Simulation summary

ω-Ti
functional: PET-MAD-S 1.6 (machine-learned potential)
average volume per atom: 17.1 A^3/atom
measured: Ti (P63/mmc): volume = 17.66 Å³/atom (diffraction)

AlAs
functional: LDA
ν (Hill average): 0.270
Vickers hardness (empirical model): 6.220 GPa
polycrystalline P-wave velocity: 5.877 km/s
v_t (polycrystal): 3.301 km/s
θ_D from the mean sound velocity: 388.1 K
measured: Poisson's ratio = 0.3 (zincblende), microindentation hardness = 5 GPa (sphalerite, 50 g load), longitudinal speed of sound = 5.7 km/s (approximate, derived from GaAs/AlAs superlattice line frequencies with elastic model, along growth axis, Raman folded acoustic phonons), Debye temperature = 417 K (sphalerite)

SnC₂N₂Se₂ (P1̄)
functional: MGGAC
calculated electronic band gap: 2.67 eV

NbZn₂Si (P4/mmm)
functional: r²SCAN
mass density: 7.195 g/cm³
average nearest-neighbor distance ⟨d_NN⟩: 2.673 Å
cell parameter a: 3.780 Å
lattice constant c: 4.067 Å
mean distance between the silicon site and the 12 closest atoms: 2.742 Å

Ta₂W₂Ti (I4mm)
functional: r²SCAN
mass density: 15.37 g/cm³
average nearest-neighbor distance ⟨d_NN⟩: 2.750 Å
cell parameter a: 3.238 Å
lattice constant c: 16.02 Å
mean distance between the titanium site and the 8 closest atoms: 2.811 Å

AlSiS₃ (P3̄1m), lattice fixed to that of InSiS₃
functional: HSE06+D3
remark: without LO-TO splitting
maximum zone-center phonon frequency (no LO-TO splitting): 627 cm-1

L12 CrNi₃, [001] axis strained uniaxially by +2%
functional: MEAM (force field)
average volume per atom: 11.2 A^3/atom

Ta₂NbC₂Si (I4mm)
functional: WC
DOS within ~0.2 eV of E_F: 0.281 states/eV per atom

BaBi (C2/m)
functional: PBEsol
average volume per atom: 40.3 A^3/atom

CdAsP (P3m1)
functional: PBEsol
remark: without LO-TO splitting
maximum zone-center phonon frequency (no LO-TO splitting): 290 cm-1

SrCaF₄ (R3̄m)
functional: HSE06
calculated electronic band gap: 9.01 eV

VCuAl2 (P4/mmm), on the lattice of VPtAl2
functional: HISS
DOS within ~0.2 eV of E_F: 0.176 states/eV per atom
average electron speed at the Fermi level: 6.703 10⁵ m/s

wurtzite CdS (P63mc), +2% uniaxial strain along [0001]
functional: PET-OMAD-S (machine-learned potential)
strain energy per atom: 1.980 meV/atom
tension-positive uniaxial stress: 1.328 GPa

BaCaSeS (P1)
functional: SevenNet-l3i5 (machine-learned potential)
G_Hill: 21.96 GPa
Young's modulus (Voigt–Reuss–Hill average): 56.40 GPa
maximum phonon frequency at Γ (simulation cell): 210.8 cm-1
enthalpy of mixing ΔH_mix from the R3̄m end members BaCaS₂ and BaCaSe₂: 5.506 meV/atom
ν (Hill average): 0.284
polycrystalline P-wave velocity: 4.269 km/s

Nb3B4 (Immm), -1.6% biaxial strain in the (100) plane
functional: r2SCAN+SOC
DOS within ~0.2 eV of E_F: 0.268 states/eV per atom
strain energy per atom: 10.89 meV/atom
average of the two in-plane principal stresses (tension taken as positive): -10.75 GPa

ZnTe (P6₄22), +2.4% isotropic strain within the (112̄0) plane
functional: PBEsol
lowest ω_opt(Γ) (< 0 if imaginary): 48.39 cm-1

ScNaF₄ (P4/mmm)
functional: r²SCAN
ΔH_f: -3.82 eV atom⁻¹

Ca₆MgCd₃Ga₂ (I4mm)
functional: SOGGA
ΔH_f: -0.32 eV atom⁻¹

TiV₂MoO₆ (R3)
functional: HSE06
remark: doubtful
maximum site-projected spin moment: 2.241 Bohr magnetons

La₂Pd₂O₅ (P4₂/m), sheared by +4.5% between the [001] and [110] axes
functional: r2SCAN50+SOC
calculated direct band gap: 6.662 eV

Co2HfGa (P4/mmm), +3% biaxial strain in the (001) plane, other dimensions held
functional: MACE-MPA-0 (machine-learned potential)
lowest ω_opt(Γ) (< 0 if imaginary): 95.10 cm-1

In2Ga2AlP5 (I-4m2), on the lattice of In2Ga2AlAs5
functional: r²SCAN
average nearest-neighbor distance ⟨d_NN⟩: 2.502 Å
mean distance between the phosphorus site and the 4 closest atoms: 2.532 Å

Cs₂SrCaCl₆ (Fm3̄m)
functional: PBEsol
ΔH_f: -2.33 eV atom⁻¹

Ag2HgSnS2Se2 (Fmm2), -1.2% biaxial strain in the (001) plane
functional: rVV10
average volume per atom: 27.4 A^3/atom